Computed values

Experiment gives SZn (β, F-43m) a band gap of 3.6 eV (0 K). With r2SCAN, we obtain for SZn in P6<sub>3</sub>mc (started as P63mc (form 1)) a theoretical electronic band gap of 2.7 eV.
Calculations on Sc6FeSb2 in P-62m (-3% biaxial strain in the (0001) plane) with WC yield a theoretical electronic band gap of 0.0 eV.
Calculations on rutile CrO<sub>2</sub> (started as Pnnm) with PBEsol yield a theoretical electronic band gap of 0.0 eV.
As measured, unstrained BN (hexagonal, P63/mmc) has a band gap of 6.4 eV (approximate). With r2SCANh, we obtain for hexagonal BN (+1.2% biaxial strain in the (0001) plane) a theoretical electronic band gap of 4.8 eV.
Calculations on antifluorite K<sub>2</sub>Se in Fm-3m with r2SCAN yield a theoretical electronic band gap of 2.5 eV.
Calculations on KCu4As2 in R-3m (+1.5% biaxial strain in the (0001) plane) with PW91 yield a theoretical electronic band gap of 0.0 eV.
In experiments on AlLaO3 (perovskite), the band gap is 5.6 eV (d-state bandgap). With optB88-vdW, we obtain for cubic perovskite AlLaO<sub>3</sub> a theoretical electronic band gap of 3.4 eV.
Calculations on AlB<sub>2</sub>N<sub>2</sub>P in P-6m2 with PBE0 yield a theoretical electronic band gap of 1.0 eV.
In the lab, PbS0.5Se0.5 (alloy, Fm-3m) shows a band gap of 0.33 eV (300 K). Calculations on ordered PbS<sub>0.5</sub>Se<sub>0.5</sub> in P4/mmm with PBE yield a theoretical electronic band gap of 0.4 eV.
With HSE06@PBE, we obtain for Al<sub>4</sub>As<sub>3</sub>O<sub>16</sub>P in I-4 (+3% uniaxial strain along [001]) a theoretical electronic band gap of 6.2 eV.
Calculations on ordered W<sub>0.25</sub>Mo<sub>0.75</sub>S<sub>0.75</sub>Se<sub>1.25</sub> in P3m1 (+1.5% shear strain between [0001] and [1-100]) with PBE+D3(BJ) yield a theoretical electronic band gap of 0.3 eV.
Calculations on C<sub>3</sub>GeSn<sub>4</sub> in P-4m2 with PBE+D3(BJ) yield a theoretical electronic band gap of 0.0 eV.
Calculations on In2PSb in R3m with r2SCAN+D3(BJ) yield a theoretical electronic band gap of 0.0 eV.
With HSE06@PBE, we obtain for ordered NaBr<sub>0.75</sub>Cl<sub>0.25</sub> in Pm-3m (+2% biaxial strain in the (001) plane, other dimensions held) a theoretical electronic band gap of 5.4 eV.
With PBEsol, we obtain for ordered Nb<sub>0.5</sub>Ta<sub>0.5</sub>Si in Pmm2 (-3% uniaxial strain along [001], other dimensions held) a theoretical electronic band gap of 0.0 eV.
With HSE06@PBE, we obtain for AgClInP in P3m1 a theoretical electronic band gap of 1.6 eV.
Calculations on ordered PbZr<sub>0.5</sub>Ti<sub>0.5</sub>O<sub>3</sub> in R3m with HSE06 yield a theoretical electronic band gap of 4.1 eV.
Calculations on AuBi<sub>2</sub>NiSn<sub>6</sub> in C2 (-2.25% biaxial strain in the (010) plane) with r2SCAN+rVV10 yield a theoretical electronic band gap of 0.0 eV.
Calculations on ordered YSc<sub>0.5</sub>In<sub>0.5</sub>N<sub>2</sub> in I-4m2 with PBE yield a theoretical electronic band gap of 0.8 eV.
Calculations on NbS<sub>5</sub>Ta in Pm with PBEsol yield a theoretical electronic band gap of 0.0 eV.
Calculations on Hf<sub>2</sub>O<sub>8</sub>SiTi in I-4m2 with GW (G₀W₀@PBE) yield a theoretical electronic band gap of 6.1 eV.
Calculations on RbNaPb2Cl6 in P4/mmm with LDA yield a theoretical electronic band gap of 1.4 eV.
With rVV10, we obtain for Hf3ZrS8 in P-3m1 (on the lattice of Hf3TiS8) a theoretical electronic band gap of 0.7 eV.
With HSE06, we obtain for CdGeSTe in R3m a theoretical electronic band gap of 0.6 eV.
Experimentally, HfNiSn (F-43m) has a band gap of 0.49 eV (roughly, above 200 K, from the activation of conduction, on a single crystal). Calculations on half-Heusler HfNiSn with GW (G₀W₀@PBEsol) yield a theoretical electronic band gap of 0.9 eV.
With r2SCAN+D3(BJ), we obtain for ordered MgGe<sub>0.5</sub>Sn<sub>0.5</sub>O<sub>3</sub> in Cc a theoretical electronic band gap of 2.7 eV.
With optB88-vdW, we obtain for a two-dimensional structure of CaH<sub>4</sub>MgO<sub>4</sub> a theoretical electronic band gap of 4.0 eV.
Calculations on Al<sub>2</sub>B<sub>2</sub>GaN<sub>5</sub> in R3m with r2SCANh yield a theoretical electronic band gap of 4.0 eV.
With revPBE, we obtain for Bi<sub>2</sub>Hf<sub>3</sub>S<sub>3</sub> in P-62m a theoretical electronic band gap of 0.0 eV.
With HSE06@PBE, we obtain for rocksalt HLi a theoretical electronic band gap of 4.0 eV.
With PW91, we obtain for a two-dimensional structure of ordered SnSe<sub>1.5</sub>S<sub>0.5</sub> a theoretical electronic band gap of 0.8 eV.
With LDA, we obtain for CdO<sub>2</sub>Pb in C2/m a theoretical electronic band gap of 1.4 eV.